{"compound": "GaAl₆N₇", "space_group": "R3m", "system": "under 20 GPa", "method": "DFT (PBEsol)", "lattice constant a [Å]": 3.021, "lattice constant c [Å]": 51.80, "density [g/cm³]": 4.010, "mean distance to the nearest neighbour [Å]": 1.844, "shortest distance from Al to its first shell of neighbours [Å]": 1.834, "longest distance from Al to its first shell of neighbours [Å]": 1.848}
{"compound": "WSe₂", "system": "2D sheet", "method": "PET-OMat-S (machine-learned potential)", "remark": "without LO-TO splitting", "highest zone-center phonon [cm⁻¹]": 300}
{"compound": "ZrSi₆C₄Ge₃", "space_group": "R3m", "method": "DFT (PBE)", "density [g/cm³]": 4.181, "mean distance to the nearest neighbour [Å]": 2.077, "lattice constant a [Å]": 3.093, "lattice constant c [Å]": 75.58, "mean distance from the Zr site to its 10 nearest neighbours [Å]": 2.991}
{"compound": "MoWSSe₃", "space_group": "P3m1", "system": "uniaxial [0001] strain of +3%", "method": "rev-vdW-DF2", "calculated smallest direct gap [eV]": 0.978}
{"compound": "Cu₂AgIn", "space_group": "F4̄3m", "method": "vdW-DF-C09", "bulk modulus [GPa]": 132}
{"compound": "ZnHgSSe", "space_group": "P3m1", "system": "under 1 GPa", "method": "DFT (PBE)", "remark": "doubtful: the gap is so narrow that the bands may be inverted", "electron effective mass [electron masses]": 0.03}
{"compound": "Ge₄NF₄Cl", "system": "2D sheet", "method": "DFT (PBE)", "remark": "doubtful", "electron affinity [eV]": 1.85}
{"compound": "Sn₂Ge₅Si", "space_group": "I4̄2m", "system": "biaxially strained by +1% in the (001) plane", "method": "DFT (PBEsol)", "lattice constant a [Å]": 5.909, "lattice constant c [Å]": 11.68, "density [g/cm³]": 5.120, "mean distance to the nearest neighbour [Å]": 2.501, "shortest distance from Si to its first shell of neighbours [Å]": 2.451, "longest distance from Si to its first shell of neighbours [Å]": 2.451}
{"compound": "BaPbF2Cl2", "space_group": "R-3m", "method": "DFT (PBEsol)", "remark": "doubtful", "hole mass (harmonic mean over directions) [m_e]": 3.140}
{"compound": "CrTiWN₃", "space_group": "P3̄m1", "method": "PET-OMat-S (machine-learned potential)", "remark": "without LO-TO splitting", "highest zone-center phonon [cm⁻¹]": 575}
{"compound": "Na₂TaNbO₆", "space_group": "Pmm2", "system": "under 12 GPa", "method": "DFT (PBEsol)", "volume [Å³ per atom]": 11.6}
{"compound": "Nd₂MnO₄", "space_group": "Fmmm", "method": "r2SCAN meta-GGA", "remark": "doubtful: the average over energy may be far from the value at the Fermi level itself, and can even change the other way", "density of states within about 0.4 eV of the Fermi level [states/eV per atom]": 0.470}
{"compound": "hcp Ag", "space_group": "P63/mmc", "method": "vdW-DF-cx", "density of states within about 0.2 eV of the Fermi level [states/eV per atom]": 0.283, "mean Fermi velocity [10⁵ m/s]": 13.37}
{"compound": "Cd₃STe₂", "space_group": "Cm", "system": "biaxially strained by -2.4% in the (001) plane", "method": "DFT (PBE)", "remark": "doubtful: the gap is so narrow that the bands may be inverted", "electron effective mass [electron masses]": 0.06}
{"compound": "TaRuCoAl", "space_group": "P4mm", "method": "DFT (PBEsol)", "elastic Debye temperature [K]": 407.5}
{"compound": "I-AuBr", "space_group": "I41/amd", "system": "+1.5% biaxial strain in the (001) plane", "method": "MACE-MPA-0+D3(BJ) (machine-learned potential)", "volume [Å³ per atom]": 29.2, "measured": "unstrained AuBr (I41/amd): volume 27.85 Å³/atom (diffraction)"}
{"compound": "cubic ScPb₂TaO₆", "method": "DFT (PBE)", "volume [Å³ per atom]": 13.8}
{"compound": "Zn2GeSiN4", "space_group": "Pc", "system": "-0.5% uniaxial strain along [001]", "method": "DFT (PBE)", "hole mass (harmonic mean over directions) [m_e]": 1.095, "energy relative to the unstrained cell [meV/atom]": 0.231, "uniaxial stress, positive in tension [GPa]": -1.236}
{"compound": "TaNbN₂", "space_group": "Pmm2", "system": "+3% (001) biaxial strain, out-of-plane dimension fixed", "method": "DFT (PBEsol)", "remark": "doubtful", "density of states within about 0.2 eV of the Fermi level [states/eV per atom]": 0.050}
{"compound": "TiS₂", "space_group": "P4₂/nmc", "system": "under 8 GPa", "method": "PET-MAD-S 1.6 (machine-learned potential)", "remark": "without LO-TO splitting", "highest zone-center phonon [cm⁻¹]": 433}
{"compound": "MgHg₃ZnTe₅", "space_group": "Cm", "method": "SevenNet-l3i5 (machine-learned potential)", "formation energy [eV per atom]": -0.37}
{"compound": "ZnTiBi₂", "space_group": "P3m1", "system": "biaxially strained by +2.4% in the (0001) plane", "method": "LAK", "calculated band gap [eV]": 0.46}
{"compound": "SiSn", "space_group": "P3m1", "system": "+3% biaxial strain in the (0001) plane", "method": "MACE-MPA-0 (machine-learned potential)", "volume [Å³ per atom]": 28.4}
{"compound": "BaAl₂ZrO₆", "space_group": "R32", "method": "DFT (PBE)", "lattice constant a [Å]": 5.401, "lattice constant c [Å]": 13.32, "density [g/cm³]": 5.603, "mean distance to the nearest neighbour [Å]": 2.017, "shortest distance from Zr to its first shell of neighbours [Å]": 2.073, "longest distance from Zr to its first shell of neighbours [Å]": 2.073}
{"compound": "SiGe", "space_group": "P-3m1", "system": "+2.4% biaxial strain in the (11-20) plane", "method": "r2SCAN meta-GGA", "volume [Å³ per atom]": 22.3}
{"compound": "As₂OTe₂", "space_group": "P4/nmm", "method": "PBE+D3(BJ)", "calculated band gap [eV]": 0.00}
{"compound": "NbTi3C2Si2", "space_group": "Pmm2", "system": "+1% biaxial strain in the (010) plane", "method": "DFT (PBEsol)", "remark": "doubtful", "shortest distance from Si to its first shell of neighbours [Å]": 2.628, "longest distance from Si to its first shell of neighbours [Å]": 2.992}
{"compound": "WSiC2", "space_group": "P3m1", "system": "at 8 GPa", "method": "PET-OMat-S (machine-learned potential)", "volume [Å³ per atom]": 11.3}
{"compound": "GaAlN2O8", "space_group": "C2", "method": "HSE06@PBE", "calculated smallest direct gap [eV]": 6.274}
{"compound": "ZnCdTe₂", "space_group": "P4̄m2", "method": "GLLB-SC", "calculated smallest direct gap [eV]": 1.481}
{"compound": "In₄Ga₃BN₈", "space_group": "Pm", "method": "DFT (PBE)", "electron effective mass [electron masses]": 0.08}
{"compound": "WSnSe₄", "space_group": "P3m1", "system": "lattice fixed to that of WSnS₄", "method": "rVV10", "density of states within about 0.2 eV of the Fermi level [states/eV per atom]": 0.264}